DFT results

1. La2PdCuGe2 in P-6m2, +1.6% uniaxial strain along [1-100]: SevenNet-0 (machine-learned potential) (remark: without LO-TO splitting) maximum zone-center phonon frequency (no LO-TO splitting) 185 cm-1
2. monoclinic CuC₄N₂H₄Cl₂ in C2/m, under 6 GPa: PBEsol+DMFT largest lasting magnetic moment of any d shell in the paramagnetic regime 0.702 Bohr magnetons, maximum equal-time d-shell moment 0.859 Bohr magnetons
3. orthorhombic AgInSn in Ima2: PBEsol (remark: without LO-TO splitting) maximum zone-center phonon frequency (no LO-TO splitting) 169 cm-1
4. tetragonal AGS, under uniaxial strain of +1.2% in the [110] direction: PBEsol (remark: without LO-TO splitting) maximum zone-center phonon frequency (no LO-TO splitting) 352 cm-1; vs experiment: unstrained AgGaS2 (I-42d): highest zone-centre phonon = 368.3 cm⁻¹ (E(TO) mode)
5. Li2Nb2Se3S in P3m1, +3% uniaxial strain along [11-20], other dimensions held: PET-OMAD-S+D3(BJ) (machine-learned potential) (remark: without LO-TO splitting) maximum zone-center phonon frequency (no LO-TO splitting) 393 cm-1
6. rhombohedral Ag₈SF₆ in R3̄, (101̄0) in-plane biaxial strain of +1.5%: r2SCAN lowest zone-center optical phonon frequency (negative if imaginary) 26.45 cm-1
7. orthorhombic Ta₂CSi in Pmn2₁: MACE-MPA-0 (machine-learned potential) lowest zone-center optical phonon frequency (negative if imaginary) 83.61 cm-1
8. orthorhombic Cu₅Ga in Cmmm, (001) in-plane biaxial strain of -1%: PBEsol (remark: without LO-TO splitting) maximum zone-center phonon frequency (no LO-TO splitting) 241 cm-1
9. tetragonal BaPdSnSi₂ in I4mm, sheared by +4.5% between the [001] and [110] axes: LAK calculated energy gap 0.00 eV
10. tetragonal B₅N₂P₂As in I4̄m2: MACE-MPA-0 (machine-learned potential) E_f -0.15 eV per atom
11. MgS2O6 in R3: HSE06+D3(BJ) E_f -1.66 eV per atom
12. PbCl2 in P21/m: rMGGAC calculated direct band gap 4.395 eV; vs experiment: PbCl2 (orthorhombic, Pnma): band gap = 4.86 eV (5 K, from n=1 and n=2 excitons, assumed hydrogenic, exciton series)
13. monoclinic MgHgZnSe₃ in Cm: PBEsol calculated direct band gap 0.716 eV
14. MgZn5O6 in P-3m1, at 3 GPa: PBEsol lowest zone-center optical phonon frequency (negative if imaginary) 68.64 cm-1, average ε∞ 4.923, long-wavelength index of refraction (isotropic average) 2.219, birefringence (ne − no) -0.024
15. tetragonal Ta₂CO in P4/mmm: TM electronic density of states near the Fermi level (within about 0.4 eV) 0.469 states/eV per atom
16. chalcopyrite copper gallium ditelluride in I4̄2d: MACE-MPA-0+D3(BJ) (machine-learned potential) (remark: without LO-TO splitting) maximum zone-center phonon frequency (no LO-TO splitting) 206 cm-1
17. monoclinic Sn₅GeSi₃C in Cm: r2SCAN length of lattice vector a 21.48 Å, cell parameter along the b axis 4.123 Å, unit cell dimension c 5.841 Å, density 5.082 g cm⁻³, ⟨dNN⟩ 2.399 Å, lattice parameter β (conventional cell) 105.6 °
18. La2O in P4/mmm: PBEsol length of lattice vector a 3.613 Å, unit cell dimension c 5.062 Å, density 7.383 g cm⁻³, ⟨dNN⟩ 2.539 Å
19. tetragonal Mn₃FeNi₂ in P4/mmm, (110) in-plane biaxial strain of -3%: SevenNet-l3i5 (machine-learned potential) (remark: doubtful: it relaxed to a cell whose proportions differ from the given one's by over 8%; without LO-TO splitting) maximum zone-center phonon frequency (no LO-TO splitting) 275 cm-1
20. tetragonal Rb₂MgGeO₄ in I4̄: SevenNet-l3i5 (machine-learned potential) c44 26.29 GPa, highest Γ-point phonon frequency of the simulation cell 756.9 cm-1, ν (Hill average) 0.315, longitudinal wave velocity of the polycrystalline aggregate 4.623 km s⁻¹, S-wave velocity of the polycrystalline material 2.404 km s⁻¹, Debye temperature from elastic wave velocities 309.2 K
21. MgCd6O7 in Imm2: PBEsol cell volume per atom 15.4 Å³/atom
22. CaInAlSe4 in I-4: PBEsol average electron effective mass 0.25 m0
23. cubic PbSiO₃ (lead(II) metasilicate) in Pm3̄m, (001) in-plane biaxial strain of -4.5%: LDA (remark: without LO-TO splitting) maximum zone-center phonon frequency (no LO-TO splitting) 780 cm-1
24. monoclinic Ag₂Cd₂I₃Cl₃ in Cm: r2SCAN average electron effective mass 0.30 m0